compound & space group & observed & theory & remark & magnetization M [μB per atom] \\
\hline
SmPaO4 & I41/amd & - & r²SCAN & 4f moments left out & 0.00 \\
CeZrReOs3 & P-3m1, #164 & - & GGA-PBE & - & 0.00 \\
Sr2BiGaO6 & I4/m, #87 & - & r²SCAN & - & 0.00 \\
DyPtGe2 & Immm & - & r²SCAN & 4f moments left out & 0.00 \\
chalcopyrite-type CuPN2 & - & - & r²SCAN+rVV10 & - & 0.00 \\
BaMgH4 & Cmcm, #63 & - & r²SCAN & - & 0.00 \\
HfGeAs & P4/nmm, #129 & - & GGA-PBEsol & - & 0.00 \\
YNi4Ge2 & P42/mnm & - & r²SCAN & - & 0.00 \\
La3Co4Ge2Si2 & Immm, #71 & - & r²SCAN & - & 0.04 \\
Pt2AgSn2 & P-3m1, #164 & - & r²SCAN & - & 0.00 \\
Sc2Ti2O7 & C2/m, #12 & - & r²SCAN & - & 0.00 \\
UPS & P4/nmm, #129 & saturation moment per atom 0.3433 μB (single crystal, 20 K, vibrating-sample magnetometry) & r²SCAN & the magnetic order is undecided & 0.85 \\
KCu4S3 & P4/mmm, #123 & - & GGA-PBE & - & 0.00 \\
LuOAt & P4/nmm, #129 & - & HSE06+D3 & - & 0.00 \\
LaZnGa & P-6m2 & - & r²SCAN & - & 0.00 \\
Co4Zn5Ge3 & P4mm & - & r²SCAN & the magnetic order is undecided & 0.00 \\
Dy5Pd2In & P2_12_12_1, #19 & - & r²SCAN & 4f moments left out & 0.00 \\
LiCl & P4/nmm, #129 & - & optB86b-vdW & - & 0.00 \\
Tl2BiCu3Se4 & P2_1/m, #11 & - & r²SCAN+rVV10 & - & 0.00 \\
Sr3Al2Sn2 & Immm & - & GGA-PBE & - & 0.00 \\
Gd3O4Br & P4/mmm & - & r²SCAN & the magnetic order is undecided & 0.88 \\
LaIrP & I4_1md, #109 & - & GGA-PBE & - & 0.00 \\
ThRh & Cmcm, #63 & - & r²SCAN & - & 0.00 \\
ScTi3Sb & P4/nmm, #129 & - & r²SCAN+rVV10 & - & 0.00 \\